## rhombohedral LiNbO3 (space group R3c)
SCAN results
cell volume per atom: 11 Å³ per atom
measured: volume = 10.62 Å³/atom (293 K, diffraction)

## monoclinic Cd3Se4Zn (space group Cm), biaxially strained by -2% in the (010) plane
Stillinger-Weber (force field) results
cell volume per atom: 26 Å³ per atom

## Lu2CoIn3 (space group P63/mmc)
DFT (PBEsol) results
cell volume per atom: 21 Å³ per atom

## trigonal InN2P (space group P3m1)
SevenNet-l3i5 (machine-learned potential) results
remark: doubtful: it relaxed to a cell whose proportions differ from the given one's by over 8%
cell volume per atom: 14 Å³ per atom

## tetragonal NbS8Ta (space group P422)
DFT-LDA results
cell volume per atom: 18 Å³ per atom

## GeAs2STe3 (space group Imm2), at 1 GPa
PET-OMat-S (machine-learned potential) results
cell volume per atom: 27 Å³ per atom

## monoclinic Co3Rh (space group P2_1/m), biaxially strained by -3% in the (100) plane
SevenNet-l3i5 (machine-learned potential) results
cell volume per atom: 12 Å³ per atom

## PbCdTe2 (space group C2/m)
MACE-MPA-0 (machine-learned potential) results
cell volume per atom: 32 Å³ per atom

## rhombohedral MgO (space group R-3m)
rigid-ion Morse (force field) results
cell volume per atom: 10 Å³ per atom
measured: MgO (Fm-3m): volume = 9.31 Å³/atom (296 K, diffraction)

## monoclinic C4Nb2TaTi (space group P2/m)
DFT (r2SCAN) results
cell volume per atom: 11 Å³ per atom

## tetragonal Al2BiLa3O9 (space group P4/mmm)
DFT (PBEsol) results
cell volume per atom: 13 Å³ per atom

## orthorhombic As2HfOs2Ti (space group Amm2), biaxially strained by -1% in the (100) plane
PET-OMat-S (machine-learned potential) results
cell volume per atom: 16 Å³ per atom

## hexagonal CaH4Sn (space group P-6m2)
DFT-LDA results
cell volume per atom: 10 Å³ per atom

## B2 AlPt (space group Pm-3m), biaxially strained by +0.75% in the (001) plane
DFT (r2SCAN) results
cell volume per atom: 14 Å³ per atom

## rhombohedral AlGaO3 (space group R-3), R-3 ordered phase, 25% dissimilar pairs
DFT (PBE) results
cell volume per atom: 9 Å³ per atom

## rhombohedral CrF3 (space group R-3c)
CHGNet 0.3.0 (machine-learned potential) results
cell volume per atom: 13 Å³ per atom

## hexagonal C2SiW (space group P6_3mc), ε_[11-20] = +1.5%, uniaxial
CHGNet 0.3.0 (machine-learned potential) results
cell volume per atom: 12 Å³ per atom

## NaAlH4 (space group I41/a)
PBEsol+D3(BJ) results
cell volume per atom: 10 Å³ per atom
measured: volume = 11.92 Å³/atom (diffraction)

## Be2Si (space group Fm-3m)
SevenNet-l3i5 (machine-learned potential) results
cell volume per atom: 12 Å³ per atom

## tetragonal BiCr4LiO8 (space group I-4m2), ε_[100] = +1.2%, uniaxial
DFT (PBEsol) results
cell volume per atom: 11 Å³ per atom

## orthorhombic Fe6O13Pb4 (space group Fmm2)
PBE+U results
cell volume per atom: 19 Å³ per atom

## orthorhombic As3Ga2In (space group Imm2), at 2 GPa
DFT-LDA results
cell volume per atom: 23 Å³ per atom

## rhombohedral BeTe4Zn3 (space group R3m)
DFT (PBEsol) results
cell volume per atom: 26 Å³ per atom

## PdNi2Si3 (space group P4mm), -1% uniaxial strain along [100]
MACE-MPA-0 (machine-learned potential) results
cell volume per atom: 12 Å³ per atom

## VN (space group P63/mmc)
r²SCAN+rVV10 results
cell volume per atom: 9 Å³ per atom
measured: VN (Fm-3m): volume = 8.82 Å³/atom (293 K, diffraction)

## orthorhombic LiO4PV (space group Cmcm)
PBE+U results
cell volume per atom: 11 Å³ per atom

## monoclinic GaIn2N3 (space group Pm), ε_[010] = +2.4%, uniaxial
PET-OMat-S (machine-learned potential) results
cell volume per atom: 15 Å³ per atom

## NbTi2Si2Ge (space group P2/m), +1.5% biaxial strain in the (001) plane
PET-MAD-S 1.6 (machine-learned potential) results
cell volume per atom: 16 Å³ per atom

## Mg2ZrGeO6 (space group R3)
DFT (PBE) results
cell volume per atom: 11 Å³ per atom

## rhombohedral CdS5Zn4 (space group R3m)
PET-MAD-S 1.6 (machine-learned potential) results
cell volume per atom: 21 Å³ per atom

## monoclinic Ge3O8Si (space group C2/m)
PET-OMAD-S (machine-learned potential) results
cell volume per atom: 9 Å³ per atom

## Ga3N2Sb (space group P3m1)
DFT-LDA results
cell volume per atom: 16 Å³ per atom